tetragonal calcium silicide Ca₅Si₃ (I4/mcm) / r²SCAN / atomic volume: 26.9 Å³ per atom; vs experiment: volume 27.13 Å³/atom (diffraction)
La3SnN (Cmcm) / r²SCAN / ΔH_f: -1.03 eV per atom
hexagonal titanium molybdenum nitride Ti₂Mo₃N₆(112̄3) (P6₃/mcm) / r²SCAN / work function φ: 3.80 eV
orthorhombic lanthanum aluminum oxide La₃AlO₆(120) (Pnma) / r²SCAN / specific surface energy: 1.01 J/m2